crystal & symmetry & case & method & remark & result & lab value \\
\hline
Fe₂Co₂Ni & R3m, No. 160 & -4.5% biaxial strain in the (0001) plane & PBE & - & DOS within ~0.2 eV of EF 1.124 states/eV per atom; spin polarisation near the Fermi level -20.01 %; maximum spin magnetic moment on a single atom 2.100 Bohr magnetons; energy difference ΔE with respect to the unstrained lattice 64.79 meV per atom; mean biaxial stress (tension positive) -21.46 GPa & - \\
Sc₄InN₅ & Immm, No. 71 & +1.2% uniaxial strain along [001] & r2SCAN & - & computed direct band gap 1.173 eV & - \\
Zr4CN3 & R-3m & -0.75% biaxial strain in the (10-10) plane & PBEsol & - & computed band-gap energy 0.00 eV & - \\
LuMn₆Sn₄Ge₂ & P6/mmm, No. 191 & - & SCAN & - & DOS within ~0.4 eV of EF 0.527 states/eV per atom; spin polarisation near the Fermi level -21.44 %; maximum spin magnetic moment on a single atom 2.594 Bohr magnetons & - \\
GeSi₅ & Imm2, No. 44 & at 8 GPa & PET-OMat-S (machine-learned potential) & - & atomic volume 19.2 Å^3/atom & - \\
ReMoO₆ & P4/mmm, No. 123 & - & PBEsol & - & formation energy from the elements -1.85 eV per atom & - \\
Co₂CrSi & Fm-3m, No. 225 & - & PET-OMat-S (machine-learned potential) & - & wavenumber of the lowest-lying optical phonon at the Brillouin zone centre (negative if imaginary) 230.6 cm-1 & - \\
GaB₄N₅ & R3m, No. 160 & +2% biaxial strain in the (10-10) plane & r2SCAN & - & atomic volume 7.2 Å^3/atom & - \\
c-hafnium oxide & - & - & PET-OMat-S+D3(BJ) (machine-learned potential) & - & atomic volume 10.7 Å^3/atom & volume = 11.15 Å³/atom (diffraction) \\
paraelectric lithium niobate & - & +1.5% biaxial strain in the (11-20) plane, other dimensions held & PBE & - & average nearest-neighbor distance ⟨dNN⟩ 2.008 Å; minimum first-shell distance around Nb 2.002 Å; longest center-to-vertex distance in the Nb coordination polyhedron 2.015 Å & - \\
high quartz (silica) & - & +0.5% uniaxial strain along [1-100] & r2SCAN & doubtful & directional harmonic mean hole mass ⟨1/mh*⟩⁻¹ 2.416 m₀ & - \\
GeBiInSe₄ & - & two-dimensional crystal & HSEsol & - & computed band-gap energy 0.60 eV & - \\
ScGaAl₂N₄ & Pm, No. 6 & - & PET-MAD-S 1.6 (machine-learned potential) & - & wavenumber of the lowest-lying optical phonon at the Brillouin zone centre (negative if imaginary) 156.4 cm-1 & - \\
Mg₄SnSiO₈ & P2/m, No. 10 & - & PBE & - & atomic volume 10.3 Å^3/atom & - \\
In₄P₃As & Cm, No. 8 & - & r2SCAN & - & computed direct band gap 0.801 eV & - \\
NiO (nickel oxide) & P4₂/mmc, No. 131 & -2% uniaxial strain along [100] & LDA & - & wavenumber of the lowest-lying optical phonon at the Brillouin zone centre (negative if imaginary) 223.9 cm-1 & - \\